When ordered Sn0.875Ge0.125 (#215) (biaxial ε_∥ = -0.75%, (110) plane) is calculated with LDA, the electronic DOS in a window of about ±0.2 eV centered on the Fermi energy is 0.042 states/eV per atom, the energy relative to the unstrained structure is 1.057 meV/atom and the mean in-plane stress σ_∥ (positive = tensile) is -0.757 GPa.

We ran PBE on cupric oxide (CuO) (#131) (biaxial ε_∥ = -3%, (001) plane) (remark: doubtful) and found that its mean in-plane stress σ_∥ (positive = tensile) is -5.691 GPa.

We ran PBEsol on cobalt monogermanide (CoGe) (#216) and found that its electronic DOS in a window of about ±0.2 eV centered on the Fermi energy is 0.619 states/eV per atom, its avg. Fermi velocity v_F is 5.022 10⁵ m/s and its energy difference ΔE with respect to the P213 phase is 835.6 meV/atom.

We ran PBE on SnPbGeSi3N8 (Pm) (+2% biaxial strain in the (001) plane) and found that its a is 8.144 angstrom, its b lattice parameter is 3.191 angstrom, its c is 8.075 angstrom, its D_calc is 5.331 g cm⁻³, its mean nearest-neighbor separation is 1.818 angstrom and its shortest Pb–X distance (X in the first shell) is 2.081 angstrom.

We ran PBEsol on ordered PtSi0.25Ge0.75 (#6) (+1% biaxial strain in (100), no Poisson relaxation) and found that its electronic DOS in a window of about ±0.2 eV centered on the Fermi energy is 0.255 states/eV per atom, its energy relative to the unstrained structure is 3.412 meV/atom and its mean in-plane stress σ_∥ (positive = tensile) is 3.531 GPa.

We ran PBE+U on Co4OF6 (Ccce) and found that its highest spin moment of any atom is 2.770 μ_B.

Experiment gives Si (Fd-3m) a volume of 20.02 Å³/atom (300 K, diffraction). We ran PET-OMat-S (machine-learned potential) on simple cubic silicon and found that its cell volume per atom is 16.1 Å³ per atom.

When Cs2AgScCl6 (#225) is calculated with SevenNet-0 (machine-learned potential), the cell volume per atom is 29.9 Å³ per atom.

We ran LDA on SnSiSe4 (C2) and found that its formation enthalpy is -0.19 eV/atom.

When sodium manganese dioxide (NaMnO2) (#2) is calculated with r2SCAN, the magnetization M is 0.00 Bohr magnetons per atom.

As measured, SiO2 (P42/mnm) has a formation enthalpy of -874.4 kJ/mol (stishovite, 298 K). When stishovite (silica) is calculated with r2SCAN, the formation enthalpy is -2.88 eV/atom.

When CrB-type CaSi (Cmcm) is calculated with r2SCAN, the electronic DOS in a window of about ±0.2 eV centered on the Fermi energy is 0.380 states/eV per atom.

We ran PBE on tetragonal CuMnAs (P4/nmm) (+3% biaxial strain in the (001) plane, other dimensions held) and found that its magnetization M is 0.00 Bohr magnetons per atom.

We ran MACE-MPA-0 (machine-learned potential) on WSiC2 (P63mc) (-3% biaxial strain in the (0001) plane) (remark: without LO-TO splitting) and found that its highest-frequency Γ mode without LO–TO splitting is 776 cm⁻¹.

We ran PET-OMat-S (machine-learned potential) on B4N3P (#8) (biaxial ε_∥ = -1.5%, (001) plane) and found that its energy relative to the unstrained structure is 6.219 meV/atom and its mean in-plane stress σ_∥ (positive = tensile) is -9.254 GPa.

We ran rSCAN on yttrium orthoaluminate (YAlO3) (#160) and found that its orientationally averaged effective hole mass (harmonic average) is 3.506 m_0.

When ordered In0.75Ga0.25P (#215) is calculated with r2SCAN+rVV10, the cell volume per atom is 24.0 Å³ per atom.

When ordered Hf0.5Zr0.5N (#156) is calculated with r2SCAN (remark: doubtful: it includes the strain energy of another functional's geometry), the energy difference ΔE with respect to the P-3m1 ordered configuration is -5.921 meV/atom.

We ran PBEsol on ZrFeH2 (#65) and found that its cell volume per atom is 8.6 Å³ per atom.

When CoPO4 (Pnma) is calculated with PBE+U, the magnetization M is 0.00 Bohr magnetons per atom.

In the lab, Ca2N (R-3m) at ambient pressure shows a plasma energy of 2.78 eV (Drude-Lorentz fit to reflectivity). We ran PBE on dicalcium nitride (Ca2N) (#166) (at 1.5 gigapascals) and found that its electronic DOS in a window of about ±0.2 eV centered on the Fermi energy is 0.312 states/eV per atom, its avg. Fermi velocity v_F is 4.444 10⁵ m/s, its direction-averaged Drude plasma frequency is 2.655 eV, its ab-plane unscreened plasma frequency is 3.173 eV, its c-axis Drude plasma frequency is 1.010 eV and its orientation-averaged ρλ product is 31.14 10⁻¹⁶ Ω m².

When moncheite (platinum ditelluride) is calculated with r2SCAN+rVV10, the electronic DOS in a window of about ±0.2 eV centered on the Fermi energy is 0.383 states/eV per atom and the avg. Fermi velocity v_F is 5.439 10⁵ m/s.

As measured, NbN (Fm-3m) has a bulk modulus of 319 GPa (on a polycrystal). When NbN (Fm-3m) (on the lattice of HfN) is calculated with MACE-MPA-0 (machine-learned potential), the compression modulus is 228 GPa.

When Nd2NiO4 (#139) is calculated with PBE (remark: not the ground state), the formation enthalpy is -2.49 eV/atom.